Simulation summary

Calculations on a dilute solid solution of strontium in Ti₂CN (#123) with r²SCAN yield a dilute heat of solution of Sr of 3.72 eV, a solution energy of Sr at the solubility limit of 4.32 eV and a relaxation volume of the Sr solute of 13.6 Å^3.
With r2SCAN+U, we obtain for Ca₁₆Cr₁₅TeO₄₈ (#2) a mean atomic volume of 10.6 A^3/atom.
Calculations on the potassium tin selenide K₄Sn₃Se₈ (#68) with r2SCAN+rVV10 yield a shear modulus of 11 GPa and a modulus of elasticity of 29 GPa.
Calculations on the indium ruthenium oxide InRuO₄ (#109) with r²SCAN yield a mean atomic volume of 11.8 A^3/atom.
With r2SCAN+U, we obtain for the lithium tungsten oxide Li₇W₅O₁₆ (#2) a calculated smallest direct gap of 1.91 eV.
Calculations on Ti3VGa2N2 (P3m1) with r²SCAN yield a maximum local magnetic moment of 0.85 Bohr magnetons, a spontaneous magnetization of 0.00 T, a magnitude of the spin polarization at the Fermi level of 0.00 % and a lowest energy among non-FM spin configurations, referenced to FM of -44 meV per magnetic atom.
Calculations on the silver magnesium aluminum sulfide AgMg₂AlS₄ (#121) with r²SCAN yield a mass density of 2.96 g/cm3, an E_compound − E_competing phases of 7 meV per atom and a cohesive energy (E_coh) of 3.99 eV per atom.
With r2SCAN+rVV10, we obtain for aluminum oxide iodide (#29) a mass density of 4.16 g/cm3, an E_compound − E_competing phases of 82 meV per atom and a cohesive energy (E_coh) of 4.79 eV per atom.
With the study of a defect (r2SCAN, against HSE06's band edges), we obtain for an interstitial gallium atom (Gaᵢ) in polar orthorhombic zirconium(IV) oxide a defect formation energy for a midgap Fermi level, minimized over the allowed atomic chemical potentials of 2.78 eV and a ΔEf of the interstitial (EF at mid-gap, μ of the pure element) of 2.78 eV.
Calculations on the yttrium molybdenum oxide Y₂MoO₆ (#15) with DD-r2SCANH with spin-orbit coupling yield a DD-r²SCANH Eg(min. direct) − Eg(fundamental) of 0.01 eV.
Calculations on copper(I) arsenide (#221) with r²SCAN yield a shear modulus of 40 GPa and a modulus of elasticity of 109 GPa.
Calculations on intermetallic Ti₅Ru₆Al (123) (#71) with r²SCAN yield a workfunction of 4.57 eV.
Measurements on WB (I41/amd) find a bulk modulus of 381 GPa (powder, radial X-ray diffraction in a diamond anvil cell to 36 GPa). Calculations on orthorhombic tungsten monoboride with r²SCAN yield a compression modulus of 361 GPa.
With r2SCAN+rVV10, we obtain for the titanium arsenide Ti₅As₃ (#62) a mass density of 6.08 g/cm3, an E_compound − E_competing phases of 23 meV per atom, a cohesive energy (E_coh) of 5.23 eV per atom and a total density of states (TDOS) at EF of 0.71 per eV per atom.
With r2SCAN+rVV10, we obtain for Na₃Ag₃W₂O₆F₆ (0001) (#148) a surface energy σ of 0.56 J/m^2.
Calculations on sulvanite-type Cu₃NbTe₄ (100) with the study of adsorption in HSE06 (starting from r2SCAN's structures) yield a H adsorption energy (HSE06) of 0.92 eV.
With r2SCAN+rVV10, we obtain for the cesium neodymium zinc telluride CsNdZnTe₃ (#63) (remark: 4f moments left out) a total magnetic moment per atom of 0.00 μB per atom.
Calculations on the (111) surface of Co7NiSi16 (Fm-3m) (no spin) with r²SCAN yield a surface energy σ of 1.66 J/m^2.
Calculations on intermetallic Pd₇Ag₂ (#162) with r²SCAN yield a formation energy per atom of -0.02 eV per atom.
Calculations on a (11-1)-oriented surface of Y₂O₂(O₂) (#12) with r2SCAN+rVV10 yield a χ (semilocal DFT) of 1.66 eV and an IE (semilocal DFT) of 5.93 eV.
With r²SCAN, we obtain for the sodium tin selenide Na₂SnSe₃ (#14) a formation energy per atom of -0.93 eV per atom.
With r²SCAN, we obtain for the magnesium tungsten carbide Mg₃₁WC₄₈ (#8) a compression modulus of 119 GPa.
Calculations on the strontium nickel arsenide SrNi₄As₂ (#166) with r2SCAN+rVV10 yield a mass density of 7.32 g/cm3, an E_compound − E_competing phases of 43 meV per atom, a cohesive energy (E_coh) of 4.47 eV per atom and a total density of states (TDOS) at EF of 0.58 per eV per atom.
With HSE, we obtain for ZnAlON (#33) a calculated smallest direct gap of 3.62 eV.
With LDA, we obtain for Nb5C2 (C2/c) a compression modulus of 234 GPa.
With r²SCAN, we obtain for a (100)-oriented surface of nickel cobalt oxide Ni₂Co₃O₈ (#12) a surface energy σ of 0.94 J/m^2.
Calculations on intermetallic Hg₁₂Ga (#204) with r2SCAN+rVV10 yield a mean atomic volume of 24.5 A^3/atom.
With r²SCAN, we obtain for Ca4PdCu3 (Pm) a shear modulus of 22 GPa and a modulus of elasticity of 55 GPa.
Calculations on interstitial C in ScSi3 (Cmcm) with r²SCAN yield a net cell magnetic moment change ΔM for one added C atom of 0.00 Bohr magnetons.
With r²SCAN, we obtain for intermetallic CaNiIr (#74) a formation energy per atom of -0.40 eV per atom.
With r2SCAN+rVV10, we obtain for a (131)-oriented surface of barium copper arsenide BaCuAs₂ (#63) a surface energy σ of 0.68 J/m^2.
Calculations on the barium indium nitride Ba₃InN (#12) with r2SCANh yield a formation energy per atom of -0.60 eV per atom.